Computed values

cubic CaF$_{2}$ by AM05 => volume per atom 13.5 Å³/atom [observed: volume 13.59 Å³/atom (298 K, diffraction)]